First-principles data

PbSnSSe (11-20) surface in R3m, #160, 4.2 Å slab by PBEsol → mean distance to the nearest neighbour 2.667 Å, distance between the film's outermost nuclei 2.097 Å, shortest distance between two atoms 2.606 Å
ordered Ge0.5Si0.5C in P-4m2, #115, Ge-site In, substitution level 1/8 by PBEsol (remark: doubtful) → net spin moment of the cell 0.371 μB, largest spin moment on one atom 0.027 μB
TiO2-B (100) surface, 11.7 Å slab by revPBE → ionization potential 7.28 eV [observed: TiO2 (anatase, I41/amd): ionisation energy 7.3 eV (valence band maximum relative to vacuum)]
ordered ZrSe1.5S0.5 in Cm, #8, nanosheet, 1L nanosheet by r2SCAN → mean electron effective mass 0.39 electron masses
SnGe4SeTe4 in Cm, neutral Te vacancy (site 4 of 4), 30-atom cell, from the pure elements by rev-vdW-DF2 → formation energy 2.32 eV
InTe in I4/mcm, #140 by SevenNet-0 (machine-learned potential) → formation energy -0.32 eV per atom [observed: formation enthalpy -17.2 kcal/mol (298 K)]
ordered Hf0.5Zr0.5N (11-20) surface in P-6m2, #187, 6.3 Å slab by PET-MAD-S 1.6 (machine-learned potential) → surface energy 2.65 J/m²
CoS2 in Pa-3 by r2SCAN → net magnetic moment 0.33 μB per atom [observed: saturation moment per atom 0.3033 μB (pyrite, single crystal, magnetometry)]